{"formula": "gold", "sg": "P6/mmm", "xc": "r2SCAN-L", "volume [Å³ per atom]": 19, "observed": "Au (Fm-3m): volume = 16.96 Å³/atom (diffraction)"}
{"formula": "Sc2Co3Ir3B4", "sg": "P6/mmm", "case": "1 + 1 superlattice", "xc": "r²SCAN", "remark": "doubtful", "volume [Å³ per atom]": 12}
{"formula": "AuBa2As", "sg": "Fm-3m", "xc": "HSE", "volume [Å³ per atom]": 32}
{"formula": "BaPdAgBiSb", "sg": "Pma2", "case": "2 + 2 superlattice", "xc": "r²SCAN", "volume [Å³ per atom]": 27}
{"formula": "SnNi6Sb", "sg": "P-6m2", "case": "(1+1) SL", "xc": "r²SCAN", "volume [Å³ per atom]": 13}
{"formula": "HfScN2", "sg": "P4/mmm", "xc": "GGA-PBEsol", "volume [Å³ per atom]": 11}
{"formula": "LiBSe2", "sg": "I-42d", "xc": "r²SCAN", "volume [Å³ per atom]": 18}
{"formula": "Al2PtIr", "sg": "R-3m", "case": "(2+2) SL", "xc": "PET-MAD-S 1.6 (machine-learned potential)", "volume [Å³ per atom]": 14}
{"formula": "ordered Sn0.5Si0.5O2", "sg": "I4_1/a", "xc": "rigid-ion Morse (force field)", "volume [Å³ per atom]": 10}
{"formula": "BiCs2SbTe4", "sg": "Pm", "case": "(2+2) SL", "xc": "PET-OMat-S (machine-learned potential)", "volume [Å³ per atom]": 41}
{"formula": "WMoBC2", "sg": "Imm2", "case": "(1+1) SL", "xc": "r²SCAN", "volume [Å³ per atom]": 9}
{"formula": "Sc4Ir2CoNi", "sg": "R-3m", "case": "1 + 1 superlattice", "xc": "MACE-MPA-0 (machine-learned potential)", "volume [Å³ per atom]": 16}
{"formula": "SrCaTi2O6", "sg": "P4/mmm", "case": "1 + 1 superlattice", "xc": "GGA-PBEsol", "volume [Å³ per atom]": 12}
{"formula": "Ca2CdZnS4", "sg": "Pmm2", "xc": "r²SCAN", "volume [Å³ per atom]": 26}
{"formula": "TaSi", "sg": "Pnma", "xc": "MACE-MPA-0 (machine-learned potential)", "volume [Å³ per atom]": 15}
{"formula": "CuNi", "sg": "P-3m1", "case": "2 + 2 superlattice", "xc": "GGA-PBEsol", "volume [Å³ per atom]": 11}
{"formula": "Al3CuSc2", "sg": "P3m1", "xc": "MACE-MPA-0 (machine-learned potential)", "volume [Å³ per atom]": 18}
{"formula": "Li2Se2AsPS2", "sg": "Pm", "case": "(2+2) SL", "xc": "LDA", "volume [Å³ per atom]": 18}
{"formula": "MoWSiGe3", "sg": "Amm2", "case": "1 + 1 superlattice", "xc": "r2SCAN-L", "volume [Å³ per atom]": 15}
{"formula": "CuLiGeSe3", "sg": "P1", "case": "(1+1) SL", "xc": "GGA-PBEsol", "volume [Å³ per atom]": 22}
{"formula": "K2InGaS4", "sg": "P1", "case": "2 + 2 superlattice", "xc": "r²SCAN", "volume [Å³ per atom]": 32}
{"formula": "Pd2Pt2Mo", "sg": "C2/m", "xc": "GGA-PBEsol", "volume [Å³ per atom]": 15}
{"formula": "ordered Sn0.5Ge0.5O2", "sg": "Cmmm", "xc": "GGA-PBEsol", "volume [Å³ per atom]": 11}
{"formula": "Mg4Hg2S2Te3Se", "sg": "Cm", "xc": "PET-OMAD-S (machine-learned potential)", "volume [Å³ per atom]": 29}
{"formula": "SnCoCuAu", "sg": "Pmmm", "xc": "GGA-PBEsol", "volume [Å³ per atom]": 15}
{"formula": "CuUP2", "sg": "P4/nmm", "xc": "PET-OMat-S (machine-learned potential)", "volume [Å³ per atom]": 17}
{"formula": "RuKCsI6", "sg": "F-43m", "case": "(1+1) SL", "xc": "SevenNet-l3i5 (machine-learned potential)", "volume [Å³ per atom]": 43}
{"formula": "CdMgRbCsSb2", "sg": "Pmm2", "case": "(1+1) SL", "xc": "PET-OMAD-S (machine-learned potential)", "volume [Å³ per atom]": 34}
{"formula": "Ni2MnLu2", "sg": "Immm", "xc": "r²SCAN", "volume [Å³ per atom]": 18}
{"formula": "ordered Mg0.5Zn0.5S", "sg": "P3m1", "case": "(2+2) SL", "xc": "CHGNet 0.3.0 (machine-learned potential)", "volume [Å³ per atom]": 22}
{"formula": "RhAuCd4", "sg": "P4/mmm", "xc": "r2SCAN+SOC", "volume [Å³ per atom]": 22}
{"formula": "InCoMn2", "sg": "F-43m", "xc": "MS2", "remark": "not the ground state", "volume [Å³ per atom]": 14}